Calculated properties

- CaNi2O3(O2) (No. 59): DFT-HSE06 largest atomic moment 0.83 μB, magnetisation 0.00 T, lead of parallel spins over the best other order -12 meV per magnetic atom
- TiTaCr (P3m1): DFT-r2SCAN largest atomic moment 0.95 μB, magnetisation 0.01 T, size of the spin polarisation at Fermi level 10 %
- Hf3V8Cr (P-4m2): DFT-r2SCAN largest atomic moment 3.23 μB, magnetisation 0.00 T, size of the spin polarisation at Fermi level 0.00 %, lead of parallel spins over the best other order -7 meV per magnetic atom
- Ge2TaSe4 (No. 194): r2SCAN+rVV10 largest atomic moment 0.30 μB, magnetisation 0.00 T, size of the spin polarisation at Fermi level 0.00 %, lead of parallel spins over the best other order -16 meV per magnetic atom
- CuFe2O2F4 (P42/mnm): r2SCAN+U+rVV10 largest atomic moment 3.94 μB, magnetisation 0.00 T, lead of parallel spins over the best other order -92 meV per magnetic atom
- Ni2MoSe5 (No. 12): r2SCAN+rVV10 largest atomic moment 0.62 μB, magnetisation 0.00 T, size of the spin polarisation at Fermi level 0.00 %, lead of parallel spins over the best other order -11 meV per magnetic atom
- K2CuFe2(SH)S3 (Aem2): DFT-r2SCAN largest atomic moment 3.17 μB, magnetisation 0.00 T, lead of parallel spins over the best other order -63 meV per magnetic atom
- NiTeSe5 (No. 1): r2SCAN+rVV10 largest atomic moment 1.09 μB, magnetisation 0.00 T, size of the spin polarisation at Fermi level 51 %
- NaCuMnGeO4 (No. 7): r2SCAN+U (remark: the magnetic order is undecided) largest atomic moment 4.05 μB, magnetisation 0.56 T, lead of parallel spins over the best other order 0.0 meV per magnetic atom
- Co3Ni (I4/mmm): DFT-r2SCAN largest atomic moment 2.00 μB, magnetisation 1.69 T, size of the spin polarisation at Fermi level 66 %, lead of parallel spins over the best other order 118 meV per magnetic atom
- SrCr2Te4 (No. 74): r2SCAN+rVV10 largest atomic moment 3.33 μB, magnetisation 0.34 T, lead of parallel spins over the best other order 28 meV per magnetic atom
- Ni6PtGa (No. 123): DFT-PBEsol largest atomic moment 0.62 μB, magnetisation 0.41 T, size of the spin polarisation at Fermi level 67 %, lead of parallel spins over the best other order 5 meV per magnetic atom
- CuFeO2 (No. 119): r2SCAN+U largest atomic moment 3.71 μB, magnetisation 0.00 T, lead of parallel spins over the best other order -236 meV per magnetic atom [expt.: CuFeO2 (delafossite, rhombohedral, R-3m): saturation moment per atom = 1.25 μB (powder, in a saturating field, 8 K, pulsed-field magnetization); CuFeO2 (R-3m): ordered moment = 4.4 μB (for Fe, by neutron diffraction)]
- KLaSi (No. 59): DFT-r2SCAN largest atomic moment 0.16 μB, magnetisation 0.00 T, size of the spin polarisation at Fermi level 2 %, lead of parallel spins over the best other order -8 meV per magnetic atom
- CaMgMnN2 (No. 156): DFT-r2SCAN largest atomic moment 3.64 μB, magnetisation 0.00 T, lead of parallel spins over the best other order -271 meV per magnetic atom
- Li3Mn9O16 (C2): r2SCAN+U (remark: the magnetic order is undecided) largest atomic moment 3.93 μB, magnetisation 0.97 T, size of the spin polarisation at Fermi level 100 %, lead of parallel spins over the best other order -1 meV per magnetic atom
- Ti3Cr2Ga3O (P63/mcm): DFT-r2SCAN largest atomic moment 2.74 μB, magnetisation 0.00 T, size of the spin polarisation at Fermi level 0.00 %, lead of parallel spins over the best other order -396 meV per magnetic atom
- Ti3O4 (No. 47): r2SCAN+U largest atomic moment 0.85 μB, magnetisation 0.00 T
- TlFeO2 (No. 167): r2SCAN+U largest atomic moment 3.67 μB, magnetisation 0.00 T, lead of parallel spins over the best other order -311 meV per magnetic atom
- Cu2CoScO5 (C2/m): r2SCAN+U largest atomic moment 2.94 μB, magnetisation 0.00 T, lead of parallel spins over the best other order -4 meV per magnetic atom
- ZnV2OTe2 (No. 119): r2SCAN+rVV10 largest atomic moment 1.83 μB, magnetisation 0.00 T, lead of parallel spins over the best other order -224 meV per magnetic atom
- ZrTi2Si (No. 86): DFT-r2SCAN largest atomic moment 0.43 μB, magnetisation 0.00 T, size of the spin polarisation at Fermi level 0.00 %, lead of parallel spins over the best other order -6 meV per magnetic atom
- calcite-type VBO3: r2SCAN+U largest atomic moment 1.61 μB, magnetisation 0.52 T, lead of parallel spins over the best other order 7 meV per magnetic atom [expt.: saturation moment per atom = 0.362 μB (single crystal, static magnetisation)]
- Cu3Sn2O5 (No. 1): r2SCAN+rVV10 (remark: the magnetic order is undecided) largest atomic moment 0.57 μB, magnetisation 0.01 T, size of the spin polarisation at Fermi level 22 %, lead of parallel spins over the best other order 0.0 meV per magnetic atom